TiGe3O8 (space group P2/m)
functional: r2SCAN meta-GGA
density ρ: 5.681 g/cc
average nearest-neighbor distance: 1.892 Å
unit-cell edge length a: 4.466 Å
unit-cell parameter b: 2.883 Å
c-axis lattice parameter: 8.940 Å
conventional unit-cell parameter β: 90.12 degrees

In4N2PSb (space group Cm)
functional: HSE06 hybrid DFT
average volume per atom: 22.1 Å^3/atom

CuS (space group F-43m)
functional: r2SCAN+rVV10
E_f: -0.32 eV/atom
measured: CuS (hexagonal, P63/mmc): formation enthalpy = -53 kJ/mol

ZrCo2P2 (space group P-3m1), under uniaxial strain of +3% in the [11-20] direction, other dimensions fixed
functional: PBEsol+DMFT
highest long-lived on-site d-electron moment in the paramagnetic (PM) phase: 0.164 μ_B
largest instantaneous d-shell magnetic moment: 1.396 μ_B
mass enhancement m*/m: 1.248

VSn (space group P6/mmm)
functional: PET-OMAD-S (machine-learned potential)
E_f: -0.09 eV/atom

Ta2HfAsP2 (space group Amm2)
functional: optB88-vdW
DOS near EF (about ±0.2 eV): 0.682 states/eV per atom

Zr2CB (space group P4mm)
functional: HSE06 hybrid DFT
remark: doubtful: it includes the strain energy of another functional's geometry
E_f: -0.69 eV/atom

K2AgLiTeSe (space group I2_12_12_1)
functional: HSE06 hybrid DFT
calculated minimum direct band gap: 2.078 eV
isotropic shear modulus μ (Hill approximation): 13.36 GPa
E_Hill: 33.81 GPa
ν_VRH: 0.265
longitudinal sound velocity vl (polycrystalline): 3.267 km s⁻¹
polycrystalline shear wave velocity: 1.847 km s⁻¹

Ba2AgP (space group R3m)
functional: DFT (PBEsol)
c13: 15.81 GPa
c33: 36.20 GPa
c44: 14.53 GPa
ν_VRH: 0.290
longitudinal sound velocity vl (polycrystalline): 2.914 km s⁻¹
polycrystalline shear wave velocity: 1.586 km s⁻¹

K3H2F (space group P-3m1)
functional: r2SCAN meta-GGA
remark: without LO-TO splitting
top zone-centre optical mode: 816 cm⁻¹

MgLaCuZn (space group F-43m)
functional: DFT (PBEsol)
calculated bandgap: 0.00 eV

CdHg2S3 (space group Imm2)
functional: r2SCAN meta-GGA
average volume per atom: 25.8 Å^3/atom

Zr2Cu3Si (space group R-3m)
functional: PET-OMat-S (machine-learned potential)
isotropic shear modulus μ (Hill approximation): 63.74 GPa
E_Hill: 163.6 GPa
c11: 220.7 GPa
c12: 91.63 GPa
c13: 75.57 GPa
c33: 208.7 GPa

CdP2 (space group Pna2_1)
functional: PET-OMAD-S (machine-learned potential)
average volume per atom: 22.8 Å^3/atom
measured: volume = 23.07 Å³/atom (diffraction)

α-Ge
functional: r2SCAN meta-GGA
remark: without LO-TO splitting
top zone-centre optical mode: 296 cm⁻¹
measured: highest zone-centre phonon = 301 cm⁻¹ (diamond type, Raman scattering)

NO2 (space group P-1), at a pressure of 4 GPa
functional: r2SCAN+D4
average volume per atom: 10.6 Å^3/atom
measured: NO2 (P21/c) at ambient pressure: volume = 13.54 Å³/atom (228 K, diffraction)